DFT results

crystal & space group & theory & remark & average volume per atom [Å³ per atom] & measured \\
\hline
InSiTe3 & P-31m & vdW-DF-cx & - & 31 & - \\
Au2SnSb2 & R-3m & r²SCAN & - & 24 & - \\
CsKC2 & Pnma & PBEsol & - & 26 & - \\
Co3Cu & Pmmn & r²SCAN & - & 11 & - \\
Nb2W3Mo6 & C2/m & PBEsol & - & 16 & - \\
Cr2Pd3Pt5 & Pm & r²SCAN & not the ground state & 15 & - \\
NiSi & Pmmn & r²SCAN & - & 11 & NiSi (Pnma): volume 12.10 Å³/atom (diffraction) \\
In2AlPBi2 & I-4m2 & SevenNet-l3i5 (machine-learned potential) & - & 33 & - \\
FeCu2Al4 & Fmmm & PET-OMat-S (machine-learned potential) & - & 14 & - \\
HfTi2GeO8 & Cmmm & SevenNet-0 (machine-learned potential) & - & 11 & - \\
InAl5 & P4/mmm & SevenNet-0 (machine-learned potential) & - & 18 & - \\
Ti2V10Cr3Mo & Pmmm & PBEsol & - & 13 & - \\